DFT results

crystal, symmetry, functional, remark, result, observed
Ca3O8V2, No. 14, hybrid DFT (HSE06), -, calculated least direct gap 5.63 eV; density 2.55 g/cm³, "Ca3O8V2 (II, trigonal, R3c): density 3.172 g/cm³; Ca3O8V2 (R3c): band gap 3.55 eV (powder, UV-vis diffuse reflectance)"
wurtzite CdSe, P63mc, hybrid DFT (HSE06), -, calculated least direct gap 1.58 eV, band gap 1.8 eV (0 K)
Bi12GeO20, I-4, hybrid DFT (HSE06), -, calculated least direct gap 3.55 eV; density 8.80 g/cm³; energy above competing phases 30 meV/atom, "Bi12GeO20 (phase not stated): density 9200 kg/m³ (single crystal, cubic 23)"
Ga3SiAsTeSe2, P3m1, hybrid DFT (HSE06), -, calculated least direct gap 1.34 eV, -
AlBLiMgNaTe5, No. 20, B3LYP, -, calculated least direct gap 3.30 eV; density 3.96 g/cm³, -
wurtzite-derived Mg2N3Sb, -, hybrid DFT (HSE06), -, calculated least direct gap 2.70 eV; calculated band gap with spin-orbit coupling 2.70 eV, -
SSeW, No. 6, hybrid DFT (HSE06), -, calculated least direct gap 2.03 eV, "SSeW (alloy, P63/mmc): optical gap 1.77 eV (1 layer, micro-photoluminescence peak)"
Zn2SnGeP4, I-4, hybrid DFT (HSE06), -, calculated least direct gap 2.01 eV, -
HfO4Th, No. 14, hybrid DFT (HSE06), -, calculated least direct gap 6.42 eV; density 9.72 g/cm³; energy above competing phases 64 meV/atom, -
SSe2, No. 14, hybrid DFT (HSE06), -, calculated least direct gap 2.65 eV, -
BaPPd, No. 14, hybrid DFT (HSE06), -, calculated least direct gap 0.82 eV; calculated band gap with spin-orbit coupling 0.50 eV, -
F18P6W, No. 148, hybrid DFT (HSE06), -, calculated least direct gap 5.50 eV, -
CuAsTeSe, Pnma, hybrid DFT (HSE06), -, calculated least direct gap 0.98 eV, -
BiO6Ra2Y, No. 225, hybrid DFT (HSE06), -, calculated least direct gap 3.57 eV, -
1T-HfSe2, -, hybrid DFT (HSE06), -, calculated least direct gap 2.20 eV, "smallest direct gap 2.02 eV (1T, reflectivity)"
AgScSe2, No. 166, hybrid DFT (HSE06), -, calculated least direct gap 2.50 eV; calculated band gap with spin-orbit coupling 1.76 eV, -
hexagonal Nd2O3, -, hybrid DFT (HSE06), 4f levels left out, calculated least direct gap 5.66 eV; calculated band gap with spin-orbit coupling 5.25 eV, "band gap 4.6 eV; Nd2O3 (C-form, Ia-3): optical gap 4.0 eV (film, 298 K, UV absorption edge)"
K2Ba2TeO6, C2/c, r2SCAN0, -, calculated least direct gap 5.48 eV; density 5.11 g/cm³; energy above competing phases -27 meV/atom, -
Ba2ZrF8, Pnma, hybrid DFT (HSE06), -, calculated least direct gap 8.49 eV, -
CrO4Zn, No. 63, hybrid DFT (HSE06), -, calculated least direct gap 3.38 eV, -
O2Th, No. 225, r2SCAN+U, -, calculated least direct gap 4.99 eV, band gap 5.75 eV
Ba2Hf2O12Si3, No. 19, hybrid DFT (HSE06), -, calculated least direct gap 6.47 eV; calculated band gap with spin-orbit coupling 6.47 eV, -
PbInSeI, R3m, hybrid DFT (HSE06), -, calculated least direct gap 1.00 eV; calculated band gap with spin-orbit coupling 0.45 eV, -
AlAuHgMgO4, No. 10, hybrid DFT (HSE06), -, calculated least direct gap 1.92 eV; calculated band gap with spin-orbit coupling 1.49 eV, -
HNO3, Cm, hybrid DFT (HSE06), -, calculated least direct gap 6.12 eV, -
S3SbSc, No. 62, hybrid DFT (HSE06), -, calculated least direct gap 2.06 eV, -
AlCsFeH6, No. 149, hybrid DFT (HSE06), -, calculated least direct gap 3.24 eV; calculated band gap with spin-orbit coupling 2.98 eV, -
GeSiTe3, No. 5, hybrid DFT (HSE06), -, calculated least direct gap 1.65 eV; density 4.40 g/cm³, -
AsHgP, No. 33, hybrid DFT (HSE06), -, calculated least direct gap 1.28 eV, -
AsIn2P, No. 65, hybrid DFT (HSE06), -, calculated least direct gap 1.05 eV, -
CdP2, I4122, hybrid DFT (HSE06), -, calculated least direct gap 2.17 eV, "CdP2 (P43212): band gap 2.02 eV (single crystal, 293 K)"
Al2GeSe, I-42d, hybrid DFT (HSE06), -, calculated least direct gap 1.99 eV; calculated band gap with spin-orbit coupling 1.78 eV, -